DFT results

According to GGA-PBE, Fe4 Sc1 Y1 in #216 (under biaxial strain of -1.5% in the (001) plane) has a N(E) within ~0.2 eV of EF of 0.842 states/eV per atom, a spin polarization around the Fermi energy of 10.02 % and a largest local spin magnetic moment μ_spin of 1.780 μB.
At the PET-OMat-S (machine-learned potential) level, LiScCoH5 in P4/nmm (+3% biaxial strain in the (001) plane, other dimensions held) shows a strain-induced change in total energy of 6.616 meV per atom and a half-trace of the in-plane stress tensor (compression negative) of 3.985 GPa.
According to optB88-vdW, Hg1 Pb1 Te2 in #166 has a lowest q = 0 optical phonon frequency ν_opt (minus sign if imaginary) of 36.32 1/cm.
According to HSE06@PBE, Ag1 As1 F4 in #65 has a calculated direct gap Eg,dir of 3.912 eV.
At the GGA-PBE level, a two-dimensional crystal of Ge1 Sb1 Se4 Y1 shows a mean nearest-neighbour distance of 2.685 Å, a vertical distance between the top and bottom atoms of 10.28 Å, an a-axis length of 4.060 Å, a lattice constant b of 7.180 Å and an average Y-site bond length (6 nearest neighbors) of 2.895 Å.
According to LAK, Hf1 O6 Pb1 Sr2 in #38 (constrained to the Sr₂HfTiO₆ lattice) has a calculated direct gap Eg,dir of 3.530 eV.
According to GGA-PBEsol, Co6Cu in R-3m (+2% biaxial strain in the (0001) plane, other dimensions held) has a magnetic moment per atom of 1.39 Bohr magnetons per atom.
According to rigid-ion Morse (force field), Ba1 Ge1 O3 in #186 (remark: doubtful) has a Voigt–Reuss–Hill shear modulus of 21.37 GPa, a VRH-averaged elastic modulus E of 58.70 GPa, a single-crystal elastic constant C11 of 118.5 GPa, a single-crystal elastic constant C12 of 49.14 GPa, a single-crystal elastic constant C13 of 13.53 GPa and a single-crystal elastic constant C33 of 353.0 GPa.
At the HSEsol level, Cu1 Ga1 O2 in #156 shows a largest local spin magnetic moment μ_spin of 0.130 μB.
As measured, B3 Ni4 (C2/c) has a volume of 8.52 Å³/atom (diffraction). At the SevenNet-0 (machine-learned potential) level, B3 Ni4 in #15 shows a mean atomic volume of 8.5 Å³/atom.
At the GFN1-xTB (tight binding) level, As5 Ga4 Sb1 in #82 shows a lowest q = 0 optical phonon frequency ν_opt (minus sign if imaginary) of 39.26 1/cm.
According to GGA-PBEsol, In2 Ni3 Pd1 in #107 has a volumetric mass density of 9.478 g/cm^3, a mean nearest-neighbour distance of 2.540 Å, an a-axis length of 3.795 Å, a c-axis lattice parameter of 12.46 Å and an average Pd-site bond length (9 nearest neighbors) of 2.643 Å.
At the HSE06@PBE level, Al2 N4 Zn1 Zr1 in #6 (under an applied pressure of 6 GPa) shows a calculated bandgap of 3.88 eV.
According to SevenNet-l3i5+D3(BJ) (machine-learned potential), Br8 Hf1 Ti1 in #3 has an enthalpy of formation of -1.51 eV/atom.
At the GGA-PBE level, TiTaAl6 in P4/mmm shows an enthalpy of formation of -0.36 eV/atom.
According to r²SCAN+D3(BJ), Zr4SSe7 in Pm has a volumetric mass density of 5.215 g/cm^3, a mean nearest-neighbour distance of 2.656 Å, an a-axis length of 6.529 Å, a lattice constant b of 3.771 Å, a c-axis lattice parameter of 12.28 Å and a conventional unit-cell parameter β of 90.03 deg.
At the GGA-PBE level, I1 Tl1 in #216 shows a CBM effective mass of 0.70 m₀.
At the GGA-PBE level, ScTaAl2 in Pmn21 shows a N(E) within ~0.2 eV of EF of 0.625 states/eV per atom.
According to SevenNet-l3i5 (machine-learned potential), Hf1 N2 Ti1 in #12 has a bulk elastic modulus of 275 GPa.
According to TPSS, MnTi2O4 in Fd-3m (+0.5% uniaxial strain along [110]) has a magnetic moment per atom of 0.47 Bohr magnetons per atom.
At the MACE-MPA-0 (machine-learned potential) level, Pb2AlNbO6 in Amm2 (remark: without LO-TO splitting) shows a highest optical phonon frequency at Γ of 649 1/cm.
According to rev-vdW-DF2, Chevrel phase Mo₆CaS₈ (uniaxial strain ∥ [0001]: -0.8%) (remark: doubtful) has a N(E) within ~0.4 eV of EF of 0.454 states/eV per atom.
At the GGA-PBE level, Pt1 S8 Ti3 in #166 shows a mean atomic volume of 19.9 Å³/atom.
According to rigid-ion Morse (force field), BaSrZr2O6 in P4/mmm (-0.8% uniaxial strain along [100]) has a strain-induced change in total energy of 1.085 meV per atom and a uniaxial stress (tension positive) of -3.032 GPa.